cubic ordered Sr0.75Ca0.25O (Pm-3m, no. 221) by HSE06+BSE → refractive index at 589 nm including excitonic effects 2.042
tetragonal SiS2, -1.6% biaxial strain in the (001) plane by G0W0+BSE → refractive index at 589 nm including excitonic effects 2.414
orthorhombic Zn2MgSe3 (Cmc21, no. 36) by HSE06+BSE → refractive index at 589 nm including excitonic effects 2.708
2H-PbI2 (P-3m1) by HSE06+BSE → refractive index at 589 nm including excitonic effects 2.963; vs measured: refractive index 2.7
phenacite-type Ge3N4, +2.4% shear strain between [1-100] and [11-20] by HSE06+BSE → refractive index at 589 nm including excitonic effects 2.215; vs measured: unstrained Ge3N4 (Fd-3m): refractive index 2.4 (Brillouin scattering combined with laser ultrasonics)
rhombohedral Sb2ScAlO6 (R3m, no. 160), +2.25% shear strain between [1-100] and [0001] by HSE06+BSE → refractive index at 589 nm including excitonic effects 2.344
hexagonal SrTe (P63/mmc, no. 194) by G0W0+BSE → refractive index at 589 nm including excitonic effects 2.497; vs measured: SrTe (Fm-3m): refractive index 2.41 (at 589 nm)
trigonal MgBa2S3 (P-3m1, no. 164) by HSE06+BSE → refractive index at 589 nm including excitonic effects 2.541
rhombohedral ordered AlP0.5As0.5 (R3m, no. 160) by HSE06+BSE → refractive index at 589 nm including excitonic effects 3.257
rhombohedral InScO3 (R-3, no. 148) by G0W0+BSE → refractive index at 589 nm including excitonic effects 2.124
BaSr2CaO4 (Cmmm), -1.6% biaxial strain in the (001) plane by HSE06+BSE → refractive index at 589 nm including excitonic effects 2.100
orthorhombic MgK2BrClI2 (Immm, no. 71) by HSE06+BSE → refractive index at 589 nm including excitonic effects 1.980